| Crystal | Symmetry | System | experimental value | Theory | Result |
|---|---|---|---|---|---|
| Ga3Al2As5 | Cm | Si substituting for As (site 1 of 5), 1 in 15 | - | DFT-r2SCAN | a 6.946 angstrom; b lattice parameter 4.014 angstrom; unit-cell parameter c 16.48 angstrom; average bond length at the dopant site (4 nearest neighbors) 2.391 angstrom; relative change in mean atomic volume -0.208 % |
| Ce-Pd-Al compound CePd2Al2 | Cmme, no. 67 | Pd-site Li (4-fold site), 1/12 substitution | - | DFT-PBEsol | a 5.994 angstrom; b lattice parameter 6.006 angstrom; unit-cell parameter c 10.34 angstrom; average bond length at the dopant site (4 nearest neighbors) 2.538 angstrom; relative change in mean atomic volume 0.309 % |
| GeSiCSn | Pmc21, no. 26 | Sn-site Bi, 1/8 substitution | - | DFT-r2SCAN | a 3.776 angstrom; b lattice parameter 6.542 angstrom; unit-cell parameter c 5.966 angstrom; average bond length at the dopant site (2 nearest neighbors) 2.445 angstrom; relative change in mean atomic volume 1.607 % |
| Hf2ZrS2Se4 | P3m1 | Sc substituting for Zr, 1 in 4 | - | r2SCAN+rVV10 | a 3.722 angstrom; unit-cell parameter c 18.12 angstrom; average bond length at the dopant site (6 nearest neighbors) 2.634 angstrom; relative change in mean atomic volume -1.094 % |
| NbO (niobium oxide) | Pm-3m, no. 221 | Nb-site Cu, 1/12 substitution | - | DFT-r2SCAN | a 4.206 angstrom; average bond length at the dopant site (4 nearest neighbors) 2.139 angstrom; relative change in mean atomic volume -0.832 % |
| Ag3AsS4 | Pmn21, no. 31 | S-site Te (site 1 of 3), 1/16 substitution | - | DFT-HSE06 | a 7.954 angstrom; b lattice parameter 7.070 angstrom; unit-cell parameter c 6.698 angstrom; average bond length at the dopant site (4 nearest neighbors) 2.709 angstrom; relative change in mean atomic volume 2.092 % |
| Ti-Co-Al compound TiCo2Al3 | P4/mmm, no. 123 | Al-site Zn (8-fold site), 1/12 substitution | - | DFT-r2SCAN | a 2.819 angstrom; unit-cell parameter c 9.681 angstrom; average bond length at the dopant site (8 nearest neighbors) 2.463 angstrom; relative change in mean atomic volume 0.036 % |
| β-WSi2 | - | Si-site Br, 1/18 substitution | - | DFT-r2SCAN | a 4.603 angstrom; unit-cell parameter c 6.724 angstrom; average bond length at the dopant site (10 nearest neighbors) 2.729 angstrom; relative change in mean atomic volume 2.904 % |
| ordered Ge2.5Si4.5C | Pm, no. 6 | Si-site Al (site 4 of 9), 1/18 substitution | - | DFT-r2SCAN | a 6.465 angstrom; b lattice parameter 3.695 angstrom; unit-cell parameter c 12.40 angstrom; average bond length at the dopant site (4 nearest neighbors) 2.403 angstrom; relative change in mean atomic volume 0.590 % |
| Nb-W compound NbW2 | P-3m1, no. 164 | - | - | DFT-r2SCAN | a 4.529 angstrom; unit-cell parameter c 5.561 angstrom |
| Ta-W-Mo compound Ta3WMo | C2/m, no. 12 | - | - | DFT-r2SCAN | a 13.30 angstrom; b lattice parameter 4.566 angstrom; unit-cell parameter c 5.651 angstrom; calculated density 16.07 g/cm^3; average nearest-neighbor distance ⟨d_NN⟩ 2.727 angstrom; cell angle beta (conventional cell) 97.88 deg |
| Ta-Pt-Ga compound TaPt6Ga | P4/mmm, no. 123 | - | - | DFT-r2SCAN | a 3.950 angstrom; unit-cell parameter c 7.860 angstrom |
| Ba2CaBiO6 | R-3 | - | - | DFT-r2SCAN | a 6.152 angstrom; unit-cell parameter c 14.79 angstrom |
| Cu2BiInSe4 (copper bismuth indium selenide) | I-42m, no. 121 | Bi-site Sb, 1/4 substitution | - | DFT-r2SCAN | a 5.985 angstrom; unit-cell parameter c 11.66 angstrom; average bond length at the dopant site (4 nearest neighbors) 2.800 angstrom; relative change in mean atomic volume -0.339 % |
| Ge4Si3 | Imm2 | P substituting for Si (site 6 of 6), 1 in 12 | - | DFT-r2SCAN | a 3.946 angstrom; b lattice parameter 3.937 angstrom; unit-cell parameter c 38.74 angstrom; average bond length at the dopant site (4 nearest neighbors) 2.417 angstrom; relative change in mean atomic volume -0.250 % |
| skutterudite SrPt4Ge12 | - | Ge-site Si, Si doping level: 4.17% | - | DFT-r2SCAN | a 8.671 angstrom; average bond length at the dopant site (4 nearest neighbors) 2.455 angstrom; relative change in mean atomic volume -0.390 % |
| Pd6SnBi2 | Cm | As substituting for Sn, 1 in 4 | - | DFT-r2SCAN | a 5.685 angstrom; b lattice parameter 5.687 angstrom; unit-cell parameter c 11.09 angstrom; average bond length at the dopant site (12 nearest neighbors) 2.859 angstrom; relative change in mean atomic volume -0.332 % |
| CsAu3Se2 (cesium gold selenide) | C2/m, no. 12 | - | - | DFT-r2SCAN | a 11.07 angstrom; b lattice parameter 6.384 angstrom; unit-cell parameter c 5.351 angstrom; calculated density 7.746 g/cm^3; average nearest-neighbor distance ⟨d_NN⟩ 2.680 angstrom; Cs–neighbour distance averaged over the 18 closest atoms 4.057 angstrom |
| Zr3Pd4P4 (zirconium palladium phosphide) | Immm, no. 71 | - | - | DFT-r2SCAN | a 3.643 angstrom; b lattice parameter 7.473 angstrom; unit-cell parameter c 12.94 angstrom |
| perovskite LaInO3 | - | - | a = 5.938, b = 8.214, c = 5.723 Å (295 K, X-ray diffraction, on the paper's own axes) | DFT-r2SCAN | a 5.950 angstrom; b lattice parameter 8.250 angstrom; unit-cell parameter c 5.735 angstrom |
| Cu2ZnAlSe4 (copper zinc aluminum selenide) | I-42m, no. 121 | - | - | DFT-r2SCAN | a 5.518 angstrom; unit-cell parameter c 11.35 angstrom |
| Ta3WS6Te2 | P1, no. 1 | S-site Se (next to 2 Ta and 1 W), 1/24 substitution | - | rVV10 | a 3.370 angstrom; b lattice parameter 5.907 angstrom; unit-cell parameter c 13.59 angstrom; average bond length at the dopant site (3 nearest neighbors) 2.628 angstrom; relative change in mean atomic volume 0.446 % |
| ordered NbAs0.125P0.875 | Cmm2, no. 35 | - | - | DFT-r2SCAN | a 6.696 angstrom; b lattice parameter 6.717 angstrom; unit-cell parameter c 11.47 angstrom |
| CaIn2Ge2 (calcium indium germanide) | P-3m1, no. 164 | Ca-site La, 1/6 substitution | - | DFT-r2SCAN | a 4.473 angstrom; unit-cell parameter c 7.287 angstrom; average bond length at the dopant site (6 nearest neighbors) 3.132 angstrom; relative change in mean atomic volume 0.713 % |
| ZrTiTe4 | C2/m | - | - | r2SCAN+D3(BJ) | a 14.89 angstrom; b lattice parameter 3.878 angstrom; unit-cell parameter c 13.44 angstrom; calculated density 6.229 g/cm^3; average nearest-neighbor distance ⟨d_NN⟩ 2.810 angstrom; cell angle beta (conventional cell) 116.9 deg |
| ferroelectric LiNbO3 | R3c | Pd substituting for Nb, 1 in 8 | - | DFT-r2SCAN | a 5.120 angstrom; unit-cell parameter c 13.80 angstrom; average bond length at the dopant site (6 nearest neighbors) 1.989 angstrom; relative change in mean atomic volume -1.057 % |
| CaGe2O5 | Pbam, no. 55 | - | a = 7.306, b = 8.268, c = 5.714 Å (single crystal, 298 K, single-crystal X-ray diffraction, on the paper's own axes) | DFT-r2SCAN | a 7.323 angstrom; b lattice parameter 8.316 angstrom; unit-cell parameter c 5.734 angstrom |
| Ti-Ag compound TiAg4 | C2/m, no. 12 | Ti-site Sc, 1/6 substitution | - | DFT-r2SCAN | a 9.236 angstrom; b lattice parameter 3.977 angstrom; unit-cell parameter c 6.530 angstrom; average bond length at the dopant site (12 nearest neighbors) 2.905 angstrom; relative change in mean atomic volume 0.805 % |
| GaP (gallium phosphide) | P42/mnm, no. 136 | - | GaP (F-43m): density 4.129 g/cm³ (300 K) | DFT-HSE06 | a 6.666 angstrom; unit-cell parameter c 3.862 angstrom; calculated density 3.897 g/cm^3; average nearest-neighbor distance ⟨d_NN⟩ 2.346 angstrom; min. internuclear distance 2.346 angstrom |
| Hf3NbC4 | Cmmm | Si substituting for C (next to 4 Hf and 2 Nb), 1 in 16 | - | DFT-r2SCAN | a 6.571 angstrom; b lattice parameter 9.276 angstrom; unit-cell parameter c 3.281 angstrom; average bond length at the dopant site (6 nearest neighbors) 2.457 angstrom; relative change in mean atomic volume 3.010 % |
| Nb5Te4 (niobium telluride) | I4/m, no. 87 | - | a = 10.231, c = 3.719 Å (diffraction) | DFT-r2SCAN | a 10.37 angstrom; unit-cell parameter c 3.720 angstrom |
| Mn5Si3-type Zr5Si3 | P63/mcm | Pb substituting for Si, 8.33% Pb | - | DFT-r2SCAN | a 8.041 angstrom; unit-cell parameter c 5.604 angstrom; average bond length at the dopant site (11 nearest neighbors) 3.027 angstrom; relative change in mean atomic volume 1.907 % |